Crystal & Space group & Case & Theory & Remark & Result & observed \\
\hline
V₂HfC₂Si & No. 156 & - & AM05 & - & DOS within ~0.2 eV of E_F 0.613 states/eV per atom & - \\
gallium nitride (Ga₄N) & No. 221 & in the Ni₄N lattice & GGA-PBE & - & DOS within ~0.2 eV of E_F 0.308 states/eV per atom & - \\
intermetallic PdNi & No. 166 & -1% [112̄0] uniaxial strain & GGA-PBE & - & DOS within ~0.2 eV of E_F 1.627 states/eV per atom; mean magnitude of the group velocity on the Fermi surface 2.802 10⁵ m/s; spin polarisation near the Fermi level -77.48 %; largest local spin magnetic moment μ_spin 0.801 μB; strain energy 0.856 meV atom⁻¹; stress along the uniaxial loading direction (positive for tension) -1.993 GPa & - \\
intermetallic NiCuAl₂ & No. 123 & (001) biaxial strain, ε = +1.2% & PW91 & - & DOS within ~0.2 eV of E_F 0.254 states/eV per atom; mean magnitude of the group velocity on the Fermi surface 8.685 10⁵ m/s; strain energy 1.805 meV atom⁻¹; average in-plane normal stress (+ tensile, − compressive) 1.607 GPa & - \\
intermetallic MnFePt & No. 156 & - & r2SCAN meta-GGA & not the ground state & DOS within ~0.2 eV of E_F 0.581 states/eV per atom; mean magnitude of the group velocity on the Fermi surface 4.667 10⁵ m/s; spin polarisation near the Fermi level -42.14 %; largest local spin magnetic moment μ_spin 3.492 μB & - \\
lead mercury tin telluride (Pb₂HgSn₂Te₅) & No. 99 & (001) biaxial strain, ε = +1% & r2SCAN meta-GGA & doubtful: the k-mesh, or the interpolation on it, may be too coarse & DOS within ~0.2 eV of E_F 0.285 states/eV per atom; strain energy 2.107 meV atom⁻¹; average in-plane normal stress (+ tensile, − compressive) 1.058 GPa & - \\
titanium tantalum palladium silicide (Ti₂TaPd₃Si₃) & No. 38 & - & GGA-PBE & - & DOS within ~0.2 eV of E_F 0.491 states/eV per atom & - \\
zirconium tantalum germanide (ZrTaGe₂) & No. 25 & -1.6% [010] uniaxial strain & GGA-PBEsol & - & DOS within ~0.2 eV of E_F 0.532 states/eV per atom; strain energy 2.901 meV atom⁻¹; stress along the uniaxial loading direction (positive for tension) -3.253 GPa & - \\
zirconium tantalum carbide (ZrTaC₂) & No. 166 & +2.4% axial strain along [0001] at fixed cross-section & GGA-PBEsol & - & DOS within ~0.2 eV of E_F 0.290 states/eV per atom; mean magnitude of the group velocity on the Fermi surface 7.196 10⁵ m/s; strain energy 10.56 meV atom⁻¹; stress along the uniaxial loading direction (positive for tension) 12.09 GPa & - \\
barium gold selenide (BaAu₂Se₂) & No. 139 & - & PBE+D3(BJ) & doubtful & DOS within ~0.2 eV of E_F 0.046 states/eV per atom & - \\
NiCu2Al & P2/m & +3.6% biaxial strain in the (010) plane & optB88-vdW & - & DOS within ~0.2 eV of E_F 0.429 states/eV per atom; mean magnitude of the group velocity on the Fermi surface 5.552 10⁵ m/s; strain energy 19.40 meV atom⁻¹; average in-plane normal stress (+ tensile, − compressive) 6.977 GPa & - \\
bcc niobium & - & at 6 GPa & PW91 & - & DOS within ~0.2 eV of E_F 1.454 states/eV per atom; mean magnitude of the group velocity on the Fermi surface 5.815 10⁵ m/s; intraband plasma frequency ω_p (isotropic average) 9.700 eV; directionally averaged resistivity–mean free path product 3.733 10⁻¹⁶ Ω m² & Nb (Im-3m) at ambient pressure: plasma energy = 7.91 eV (from infrared Drude fit, optical), product of resistivity and mean free path = 3.7 10⁻¹⁶ Ω m² (the empirical constant of Goodman and Kuhn) \\
In₂GaSb₂As & No. 156 & - & optB86b-vdW & - & DOS within ~0.2 eV of E_F 0.102 states/eV per atom & - \\
KScAu2Al2 & Cm & on the lattice of KEuAu2Al2 & GGA-PBE & - & DOS within ~0.2 eV of E_F 0.623 states/eV per atom & - \\
RuCo2PtAl4 & Cmmm & -1.5% biaxial strain in the (001) plane & GGA-PBEsol & - & DOS within ~0.2 eV of E_F 0.319 states/eV per atom; strain energy 5.487 meV atom⁻¹; average in-plane normal stress (+ tensile, − compressive) -4.825 GPa & - \\
intermetallic IrCo₂Ni & No. 187 & in the FeCo₂Ni lattice & GGA-PBE & - & DOS within ~0.2 eV of E_F 1.185 states/eV per atom; mean magnitude of the group velocity on the Fermi surface 2.971 10⁵ m/s; spin polarisation near the Fermi level -23.03 %; largest local spin magnetic moment μ_spin 1.592 μB & - \\